Calculated properties

r²SCAN gives Mg₈VO₉ in I4/mmm, #139 a volume of 9.4 Å^3/atom.
r2SCAN+U predicts that Cu₂FeF₆ in P2₁2₁2, #18 has a volume of 11.7 Å^3/atom.
r2SCAN+rVV10 predicts that CuInO(AsO4) in Pnma has a formation energy per atom of -1.40 eV atom⁻¹.
r²SCAN predicts that Ag₂NbO₃ in P4/mmm, #123 has a formation energy per atom of -1.58 eV atom⁻¹.
r2SCANh gives BiVO4 in Ama2 a formation energy per atom of -1.96 eV atom⁻¹.
r²SCAN gives Ca2SiO4 in C2/m a volume of 13.4 Å^3/atom. When Ca2SiO4 (P21/c) is measured, the volume is 12.36 Å³/atom (diffraction).
r²SCAN predicts that Ti₄Mn₃Fe(100) in Im3̄m, #229 has a γ_surf of 1.83 J m⁻².
r2SCAN+rVV10 predicts that Pt2O2(SeO3) in Cmc21 (remark: the magnetic order is undecided) has a largest local moment of 0.30 μB, a magnetization of 0.06 T, a Fermi-level spin polarization magnitude of 81 % and an energy of the lowest non-ferromagnetic order relative to the ferromagnetic state of 0.0 meV per magnetic atom.